Calculations on L10 CuNi (space group P4/mmm) (+3% uniaxial strain along [100], other dimensions held) with MEAM (force field) (remark: without LO-TO splitting) yield an ω_max(Γ) of 260 cm^-1.
Calculations on zinc-blende InSb (space group F-43m) (-2% biaxial strain in the (111) plane) with PBE (remark: without LO-TO splitting) yield an ω_max(Γ) of 171 cm^-1. Experimentally, unstrained InSb (F-43m) has a highest zone-centre phonon of 184.8 cm⁻¹.
Calculations on HfN (space group P63/mmc) with PBEsol (remark: without LO-TO splitting) yield an ω_max(Γ) of 668 cm^-1.
With PBE, we obtain for geikielite (MgTiO3) (space group R-3) (remark: without LO-TO splitting) an ω_max(Γ) of 689 cm^-1. Experimentally, MgTiO3 (R-3) has a highest zone-centre phonon of 714 cm⁻¹ (powder, 293 K, Raman spectroscopy).
With MACE-MPA-0+D3(BJ) (machine-learned potential), we obtain for AgInBr2I2 (space group P2/m) (remark: without LO-TO splitting) an ω_max(Γ) of 186 cm^-1.
Calculations on Mo2RuCu (space group P4mm) with PET-OMat-S (machine-learned potential) (remark: without LO-TO splitting) yield an ω_max(Γ) of 218 cm^-1.
With SevenNet-0 (machine-learned potential), we obtain for Sc2PbSnO6 (space group P4/mmm) (remark: without LO-TO splitting) an ω_max(Γ) of 631 cm^-1.
With PBE, we obtain for MgGeN₂ (space group R3̄m) (-0.8% uniaxial strain along [0001]) (remark: without LO-TO splitting) an ω_max(Γ) of 657 cm^-1.
Calculations on rutile TiO₂ (space group P4₂/mnm) (+1.5% biaxial strain in the (001) plane) with PBE (remark: without LO-TO splitting) yield an ω_max(Γ) of 750 cm^-1. Measurements on unstrained TiO2 (rutile, P42/mnm) find a highest zone-centre phonon of 826 cm⁻¹ (B2g, highest Raman-active mode).
Calculations on TiAlN₂ (space group P4/mmm) with PET-OMat-S (machine-learned potential) (remark: without LO-TO splitting) yield an ω_max(Γ) of 583 cm^-1.
With PET-OMat-S (machine-learned potential), we obtain for δ-TiH2 (space group Fm-3m) (at 3 GPa) (remark: without LO-TO splitting) an ω_max(Γ) of 1311 cm^-1.
Calculations on Hg₃SeTe₂ (space group P3m1) with PET-OMAD-S (machine-learned potential) (remark: without LO-TO splitting) yield an ω_max(Γ) of 158 cm^-1.
With r²SCAN, we obtain for HfZr2TiO8 (space group I-42m) (-3% biaxial strain in the (110) plane) (remark: without LO-TO splitting) an ω_max(Γ) of 765 cm^-1.
With PBE+D3, we obtain for CdSe (space group F4̄3m) (on the lattice of CdS) (remark: without LO-TO splitting) an ω_max(Γ) of 210 cm^-1. Experiment gives unstrained CdSe (zincblende, F-43m) a zone-centre TO phonon of 169 cm⁻¹ (300 K).
Calculations on trigonal Te (space group P3₂21) (+1.6% uniaxial strain along [1-100], other dimensions held) with SevenNet-l3i5 (machine-learned potential) (remark: without LO-TO splitting) yield an ω_max(Γ) of 101 cm^-1. Experimentally, unstrained Te (P3221) has a highest zone-centre phonon of 141 cm⁻¹ (Raman at room temperature).
Calculations on La₂NiZnO₆ (space group R3̄) (-1.5% uniaxial strain along [0001]) with PBEsol (remark: without LO-TO splitting) yield an ω_max(Γ) of 646 cm^-1.